First-principles data

formula, space group, system, method, remark, result, experiment
ordered TiIn₀.₅Al₀.₅(110) surface, "P4/mmm, no. 123", 4.1 Å film, r2SCAN, -, work function 4.1 eV, -
ZnPt₃V₂(110) surface, "P4/mmm, no. 123", 5.8 Å film, BLYP, -, density of states within about 0.2 eV of the Fermi level 0.879 states/eV per atom, -
Zr₅NO₂(100) surface, "C2/c, no. 15", 10.1 Å film, r2SCAN+rVV10, -, density of states within about 0.2 eV of the Fermi level 0.828 states/eV per atom, -
SnTi₂Ca₂O₈(100) surface, "C2/m, no. 12", 10.4 Å film, PBEsol, -, ionization potential 3.9 eV, -
Ta₂BaO₆, "P3̄1m, no. 162", -, r2SCAN, -, lattice constant a 5.361 Å; lattice constant c 5.675 Å; density 6.998 g/cm³; mean distance to the nearest neighbour 2.074 Å; shortest distance between two atoms 1.992 Å, "Ta2BaO6 (hexagonal, P6/mmm): density 7.65 g/cm³ (experimental density)"
RuMoGe(112̄0) surface, "P6̄m2, no. 187", 10.5 Å film, PBEsol+DMFT, -, largest lasting moment of a d shell in the paramagnet 0.207 μB; largest instantaneous moment of a d shell 1.831 μB; mass enhancement of the quasiparticles 1.154, -
Zr₂Hf₆C₃N₅, "Cm, no. 8", "neutral Zr on the Hf site (Zr_Hf) (site 1 of 6), 48-atom cell", PBEsol, -, density of states within about 0.4 eV of the Fermi level 0.251 states/eV per atom, -
Ga₄CaO₇, "C2/c, no. 15", "Pb incorporated on the Ga sublattice (Pb_Ga) (site 2 of 2), 1 in 8", PBEsol, -, net spin moment of the cell 0.944 μB; largest spin moment on one atom 0.186 μB, -
Al₄BaSe₇, "Pc, no. 7", "neutral Al vacancy (V_Al) (site 1 of 4), 24-atom cell, from the pure elements", vdW-DF2, doubtful: it includes the strain energy of another functional's geometry, formation energy 3.8 eV, -
TiMn2Ga5, I4/mmm, -, HSE06, -, density of states within about 0.2 eV of the Fermi level 0.225 states/eV per atom; spin polarisation near the Fermi level -35.63 %; largest spin moment on one atom 3.509 μB, -
wolframite-type FeVO4, P2/c, -, r2SCAN, not the ground state, hole mass (harmonic mean over directions) 0.841 m_e; largest spin moment on one atom 4.028 μB, "FeVO4 (P-1): ordered moment 4.51 μB (for Fe, the largest of three sites, along the ellipse's major axis, at 2 K, by neutron diffraction)"
SnKH, "Ama2, no. 40", -, PET-OMat-S+D3(BJ) (machine-learned potential), -, lowest optical phonon at the zone centre (negative if imaginary) 53.43 cm⁻¹, -
Cu₄As(110) surface, "I4/m, no. 87", 12.3 Å film, WC, -, density of states within about 0.2 eV of the Fermi level 0.268 states/eV per atom, -
Zr₃Fe₂Si₄, -, "thin (010)-oriented layer, about 8 Å thick (on the ordered crystal's own axes), with Mn for the outermost Fe", PBEsol, -, density of states within about 0.2 eV of the Fermi level 0.646 states/eV per atom; spin polarisation near the Fermi level -14.54 %; largest spin moment on one atom 2.970 μB, -
Ga₂Co₄Mn₂C, "I4/mmm, no. 139", -, PET-OMat-S (machine-learned potential), without LO-TO splitting, highest zone-center phonon 659 cm-1, -
BaH₂TeO₂F₄(100) surface, "Pmn2₁, no. 31", 16.4 Å film, SevenNet-0 (machine-learned potential), -, surface energy 0.2 J/m2, -
Al₂Mn₂LaC, "P4/mmm, no. 123", "neutral Mn vacancy (V_Mn), 24-atom cell, from the pure elements", LDA, doubtful: it includes the strain energy of another functional's geometry, formation energy 2.4 eV, -
La2Ir3AgSb4, C222, "As substituting for Sb (site 3 of 3), 1 in 12", HSE06, -, density of states within about 0.4 eV of the Fermi level 0.350 states/eV per atom, -
Al₃GaP₂As₂(112̄0) surface, "P3m1, no. 156", 9.8 Å film, HSE06, -, electron affinity 3.7 eV, -
MgCdHgS3, Imm2, -, PBEsol, -, hole mass (harmonic mean over directions) 0.328 m_e; shear modulus (Hill average) 16.99 GPa; Young's modulus (Hill average) 46.53 GPa; Poisson's ratio (Hill average) 0.369; longitudinal speed of sound in a polycrystal 4.065 km/s, -
Sn₂BeMgAs₄(100) surface, "I4̄, no. 82", 14.4 Å film, HSE06, -, ionization potential 4.9 eV, -
MoN, "P6₃/mmc, no. 194", "Fe incorporated on the Mo sublattice (Fe_Mo) (site 2 of 2), 1 in 16", PBEsol, -, substitution energy 1.2 eV, -
5H-AlCaSi, -, "Ge incorporated on the Si sublattice (Ge_Si) (site 3 of 3), 1 in 20", HISS, -, density of states within about 0.4 eV of the Fermi level 0.238 states/eV per atom, -
MgSiPAs(010) surface, "Cc, no. 9", 4.1 Å film, LDA, -, theoretical smallest direct gap 1.330 eV, -
Sn₃Ge₃Se₄Te₂, "Cm, no. 8", -, r2SCAN, -, formation energy -0.2 eV/atom, -
Cu3In, P63/mmc, -, MS-PBEl, doubtful: it includes the strain energy of another functional's geometry, formation energy 0.0 eV/atom, -
Ba3Ni2O6, I4/mmm, "(101) surface, 3.8 Å film", PBEsol+SOC, doubtful: it includes the strain energy of another functional's geometry, surface energy 0.7 J/m2, -
GaAgSr₂(110) surface, "P4/mmm, no. 123", 13.5 Å film, PBEsol, -, surface energy 0.6 J/m2, -
Rh₃Mn₂Sb(101̄0) surface, "P3̄m1, no. 164", 11.3 Å film, MACE-MPA-0 (machine-learned potential), -, surface energy 1.7 J/m2, -
CuP2BiSe6, R-3, "sheet, 2 layers", HSE06+D3, -, ionization potential 6.0 eV, -
Pt₄Zr₂S₆AsSe₅, "Cm, no. 8", far pair, HSE06+D3(BJ), -, density of states within about 0.4 eV of the Fermi level 0.161 states/eV per atom, -
PtCo, -, "thin (101̄0)-oriented layer, about 9 Å thick, with Al for the outermost Pt", HSE03, -, theoretical band gap 0.0 eV, -